Ba$_2$BrF$_2$ [P4/nmm, No. 129] by optB86b-vdW -> volume 28.3 Å³/atom
α-NaFeO2-type KBiSe$_2$ by r2SCAN meta-GGA -> electronic permittivity 8.15, lowest optical vibration at Γ 58 cm⁻¹, highest vibration at Γ, with the longitudinal shift 188 cm⁻¹
TaSeS [P3m1, No. 156] by vdW-DF-cx -> energy of formation -0.95 eV/atom
BaSnS2 [P21/c] by r²SCAN+rVV10 -> computed least direct gap 2.24 eV; vs expt.: band gap = 2.4 eV (monoclinic)
BaTe$_2$O$_6$ [P312, No. 149] by HSE06 hybrid DFT -> computed band gap 3.33 eV
ZrNb$_2$Os [P4$_2$/mmc, No. 131], wavelength: 633, thickness: 10 by r2SCAN meta-GGA -> mean absorption of a small sphere in water from 700 to 1350 nm 3.3 μm² per μm³, mean ε2 of the transitions between bands from 800 to 2500 nm 59.2
Sc$_{16}$O$_{21}$ [P$\bar{1}$, No. 2] by r2SCAN meta-GGA -> energy of formation -3.55 eV/atom
Cs$_4$TeS$_5$ [Pmc2$_1$, No. 26] by r²SCAN+rVV10 -> net moment 0.00 μB/atom
AuTe2I [Pmma] by r²SCAN+rVV10 -> spin polarisation of the current, negative for the minority spin 0.0 %, root-mean-square Fermi velocity 4.45 10⁵ m/s, lowest plasma frequency of any direction 1.27 eV, resistivity times mean free path 122.9 10⁻¹⁶ Ω m², resistivity times mean free path, along the best axis 112.1 10⁻¹⁶ Ω m², resistivity times mean free path, along the worst axis 146.4 10⁻¹⁶ Ω m²
Bi2Se3 [Imm2] by r²SCAN+rVV10 -> energy of formation -0.36 eV/atom; vs expt.: Bi2Se3 (R-3m): formation enthalpy = -139.95 kJ/mol
CdP4 [P21/c] by an independent-particle absorption spectrum (r²SCAN+rVV10, shifted to HSE06's gap) -> birefringence at 589 nm 0.309, refractive index at 589 nm 3.81, computed height of the onset of absorption above the band gap 0.27 eV
RbCd$_6$ [P$\bar{3}$1m, No. 162] by the learned potential PET-MAD, at its own relaxed structure and not DFT's -> volume in a learned potential, at its own relaxed structure 30.28 Å³ per atom, formation energy in a learned potential, at its own relaxed structures -0.031 eV per atom, energy above rivals in a learned potential, at its own relaxed structures 74 meV per atom
KBiO$_2$ [C2/c, No. 15] by HSE06 with spin-orbit coupling -> excess of the least direct gap over the band gap with spin-orbit coupling in HSE06 0.00 eV
elpasolite Cs2NaBiF6 [Fm-3m] by r2SCAN meta-GGA -> electronic permittivity by r2SCAN 2.36
SeO2 [Pmc21] by r2SCAN meta-GGA -> volume 14.8 Å³/atom; vs expt.: SeO2 (P42/mbc): volume = 14.58 Å³/atom (139 K, diffraction)
antifluorite Rb2O [Fm-3m] by r²SCAN, averaged at 300 K -> mean hole mass 4.31 mₑ
PtZnGe [F$\bar{4}$3m, No. 216] by linear response in PBEsol -> electron-phonon coupling λ 1.19
RbAcO$_2$ [P6$_3$/mmc, No. 194] by r2SCAN meta-GGA -> mean electron mass 0.42 m_e
tetraberyllium boride [P4/mcc, No. 124] by r²SCAN+rVV10 -> energy of formation 0.23 eV/atom; vs expt.: Be4B (P4/nmm): formation enthalpy = -18.8 kcal/mol (298 K)
PtCd$_3$ [I4/mmm, No. 139] by r2SCAN meta-GGA -> energy of formation -0.25 eV/atom
LaCl3 [Pm-3m] by r²SCAN+rVV10 -> net moment 0.00 μB/atom
RbTlI$_6$ [Pmn2$_1$, No. 31] by r²SCANh -> net moment 0.00 μB/atom
Cs2GeBr4 [Cmcm] by r²SCAN+rVV10 -> volume 38.4 Å³/atom
SnSO4 [Pnma] by G0W0@r²SCAN (with r²SCAN's spin-orbit coupling added) -> computed least direct gap by G0W0 with spin-orbit coupling 6.68 eV, computed excess of the least direct gap over the band gap by G0W0 with spin-orbit coupling 0.16 eV
MgCoB [Pnma, No. 62] by r2SCAN meta-GGA -> width of the hyperbolic range of photon energy 0.00 eV, chroma C* 8, lightness L* 75, redness a* 3, yellowness b* 8, least plasma energy over polarisations 1.27 eV
potassium disilicate [C2/c, No. 15] by an optimally tuned hybrid -> computed band gap 8.18 eV
Na2CdZnP2 [Pmmn] by HSE06 hybrid DFT -> net moment 0.00 μB/atom
Sr$_3$Nb$_2$O$_7$ [I4/mmm, No. 139] by r²SCAN+rVV10 -> highest plasma frequency of any direction 4.26 eV, difference between the highest and the lowest plasma frequency 3.49 eV
Sr$_2$As [I4/mmm, No. 139] by r²SCAN+rVV10 -> highest vibration at Γ, without the longitudinal shift 158 cm⁻¹, lowest optical vibration 57 cm⁻¹, frequency of Sr in step with its own copies 101 cm⁻¹
BaPbSn$_2$O$_6$ [Imm2, No. 44] by r2SCAN meta-GGA -> mean electron mass 0.27 m_e
RuIrSb$_2$ [P2$_1$/m, No. 11] by r2SCAN meta-GGA -> volume 18.7 Å³/atom
ReO$_2$F [P4/mmm, No. 123] by r²SCAN+rVV10 -> width of the clear window above the lowest plasmon 0.30 eV, width of the hyperbolic range of photon energy 2.37 eV, chroma C* 1, lightness L* 85, redness a* 0.00, yellowness b* 1